TiZrSSe3 (P3m1), on the lattice of TiMoSSe3 by r²SCAN+D3(BJ) → lowest optical phonon at the zone centre (negative if imaginary) 23.54 cm⁻¹
Al2Rh (C2/m) by r²SCAN+SOC → volume 14.4 Å³ per atom
Y$_{2}$RbCsO$_{4}$ (No. 187) by HSE06 → computed band gap 4.52 eV
Ti6N2O (P-31m) by WC → density of states within about 0.2 eV of the Fermi level 0.911 states/eV per atom
RbCu4P3 (R-3m) by PBEsol → lowest optical phonon at the zone centre (negative if imaginary) 62.56 cm⁻¹
SnHfO3 (R3m), -3% biaxial strain in the (0001) plane by WC → computed smallest direct gap 2.738 eV
ordered NbAs$_{0.25}$P$_{0.75}$ (No. 5), +0.75% biaxial strain in the (001) plane by mBEEF → computed band gap 0.00 eV
Zn$_{2}$BeTe$_{3}$ (No. 44) by GAM → volume 28.6 Å³ per atom
PdIrO$_{4}$ (No. 65), +0.75% biaxial strain in the (001) plane by M06-SX → net moment 0.18 μB per atom
zinc-blende manganese monoxide by HISS → volume 13.6 Å³ per atom [experiment: MnO (Fm-3m): volume = 10.98 Å³/atom (diffraction)]
PoSe$_{2}$ (No. 12) by LDA (remark: doubtful: it relaxed to a cell whose proportions differ from the given one's by over 8%; without LO-TO splitting) → top optical phonon 156 cm⁻¹
ZrV3P2 (I4mm) by PBEsol (remark: without LO-TO splitting) → top optical phonon 423 cm⁻¹
plutonium trichloride (PuCl$_{3}$) (No. 176), +1.5% biaxial strain in the (0001) plane by PBEsol → net moment 1.25 μB per atom
AlSc$_{4}$AgSe$_{8}$ (No. 111) by r2SCAN → energy of formation -1.38 eV per atom
Al$_{3}$CuP$_{2}$Se$_{2}$ (No. 115) by LAK → mean electron mass 0.43 electron masses
TiCo4Pt (F-43m) by EAM (force field) → lowest optical phonon at the zone centre (negative if imaginary) 39.09 cm⁻¹